formula	space group	method	calculated band gap [eV]	measured
Cs2Zn3Se4	#72	PBE	2.13	-
CsCaSb	P4/nmm	r²SCANh	2.54	-
BaAgSeF	#129	r²SCANh	2.34	-
Li2Ca	I4/mmm	r2SCAN	0.00	-
CuMg2AlSe4	#82	r²SCANh	2.69	-
LiB2F7	#4	PBE	8.67	-
Ag2CuSbS3	#9	HSE06	1.46	-
IrSi3P3	Cm	HSE06	1.96	smallest direct gap = 1.8 eV (powder, diffuse reflectance)
RbVO2	#122	HSE06	1.76	-
Zn3As2	#41	HSE06	0.52	Zn3As2 (α): band gap = 0.93 eV (298 K)
Au2InAl2	#194	r2SCAN	0.00	-
Ta5CoGe2	#140	PBE	0.00	-
Mg3ZnSe4	#215	HSEsol	3.14	-
RbCu2I3	#63	HSEsol	3.46	-
RbTlS	#62	r²SCAN+rVV10	1.91	-
K2P3	#70	HSE06	1.65	-
MoS2	#166	HSE06	1.57	-
K2NiBr6	Fm-3m	HSE06	0.74	-
Ruddlesden-Popper Sr2HfO4	-	DD-RSH-CAM with spin-orbit coupling	6.71	-
MnAlSi	#38	PBE	0.00	-
Li3BO3	#13	r²SCAN+rVV10	5.82	-
Ta2W3Re2Ni2	#139	r2SCAN	0.00	-
Cs2Hg3Te4	#132	HSE06	0.87	-
ThNCl	#129	HSE06+D3	3.49	band gap = 3.79 eV (UV-vis diffuse reflectance)
LaAu3O3	#167	HSE06	2.81	-
MgSnO2(OH)2	#4	HSE06	4.36	-
Cs3Mn2F6	#139	r²SCAN+U	0.98	-
Rb2PoI6	I4/m	HSE06	2.44	-
rock-salt PbTe	Fm-3m	HSE06	1.15	band gap = 0.32 eV (rock salt, 300 K)
Mg4Mn2As2Te3	I-4m2	HSE06	1.91	-
MnZrCl6	#146	r²SCAN+U	3.11	-
PtTe2	P-3m1	r²SCAN+rVV10	0.00	PtTe2 (layered 1T, P-3m1): band gap = 0.5 eV (monolayer, scanning tunneling spectroscopy)